Computed values

1. tetragonal LaC2 (I4/mmm, No. 139): revPBE+D3(BJ) density of states within about 0.2 eV of the Fermi level 0.346 states/eV per atom, mean Fermi velocity 7.152 10⁵ m/s
2. Pt3NiSi4 (Pm), +2% biaxial strain in the (010) plane, other dimensions held: DFT-PBE density of states within about 0.2 eV of the Fermi level 0.303 states/eV per atom, mean in-plane stress, positive in tension 6.787 GPa
3. LuGa3 (Pm-3m): DFT-PBEsol density of states within about 0.2 eV of the Fermi level 0.384 states/eV per atom
4. PtAl3 intermetallic (R-3m, No. 166), in the unit cell of NiAl3: DFT-PBEsol density of states within about 0.2 eV of the Fermi level 0.315 states/eV per atom, mean Fermi velocity 7.557 10⁵ m/s
5. TaHfSiGe (Pmn21, No. 31): DFT (LDA) density of states within about 0.2 eV of the Fermi level 0.534 states/eV per atom
6. TaMoS2Se2 (P-6m2): DFT (LDA) density of states within about 0.2 eV of the Fermi level 0.447 states/eV per atom
7. TiWAl6 (C2/m), +1.5% uniaxial strain along [010]: DFT-PBEsol density of states within about 0.2 eV of the Fermi level 0.285 states/eV per atom, energy relative to the unstrained cell 1.977 meV/atom, uniaxial stress, positive in tension 2.751 GPa
8. fcc Li, biaxially strained by +1% in the (111) plane: DFT-PBEsol density of states within about 0.2 eV of the Fermi level 0.498 states/eV per atom, mean Fermi velocity 7.970 10⁵ m/s, energy relative to the unstrained cell 0.483 meV/atom, mean in-plane stress, positive in tension 0.331 GPa
9. AlV2C MAX phase, under biaxial strain of +2% in the (0001) plane, other dimensions fixed: DFT-r2SCAN density of states within about 0.2 eV of the Fermi level 0.578 states/eV per atom, energy relative to the unstrained cell 11.68 meV/atom, mean in-plane stress, positive in tension 7.868 GPa
10. titanium chloride (TiCl2) (P-3m1, No. 164): optB88-vdW density of states within about 0.2 eV of the Fermi level 0.686 states/eV per atom, spin polarisation near the Fermi level 14.25 %
11. Zn4ZrP2As2 (P4/mmm), +2% biaxial strain in the (001) plane, other dimensions held: DFT-PBEsol density of states within about 0.2 eV of the Fermi level 0.169 states/eV per atom, energy relative to the unstrained cell 8.311 meV/atom, mean in-plane stress, positive in tension 3.510 GPa
12. tantalum vanadium nitride (TaVN2) (P-6m2, No. 187), biaxially strained by +2.4% in the (10-10) plane: DFT-PBEsol (remark: doubtful) density of states within about 0.2 eV of the Fermi level 0.079 states/eV per atom
13. barium iron niobium oxide (Ba2FeNbO6) (P4/mmm, No. 123), +3% axial strain in the [100] direction: DFT-PBE (remark: not the ground state) density of states within about 0.2 eV of the Fermi level 0.245 states/eV per atom, spin polarisation near the Fermi level -37.89 %, largest spin moment on one atom 3.470 μB
14. Zr3C2 (P63/mmc), at 8 GPa: DFT-PBEsol density of states within about 0.2 eV of the Fermi level 0.211 states/eV per atom
15. rubidium iron chloride (RbFeCl3) (P63/mmc, No. 194), biaxially strained by +2% in the (0001) plane: DFT-PBEsol density of states within about 0.2 eV of the Fermi level 0.942 states/eV per atom, spin polarisation near the Fermi level -100 %, largest spin moment on one atom 3.464 μB, energy relative to the unstrained cell 1.686 meV/atom, mean in-plane stress, positive in tension 0.712 GPa; vs measured: unstrained RbFeCl3 (P63/mmc): ordered moment = 2 μB (for Fe, 1.6 K, neutron powder diffraction)
16. Zr2NCl (P-6m2, No. 187), in the unit cell of Ti2NCl: DFT-r2SCAN density of states within about 0.2 eV of the Fermi level 0.288 states/eV per atom, mean Fermi velocity 4.916 10⁵ m/s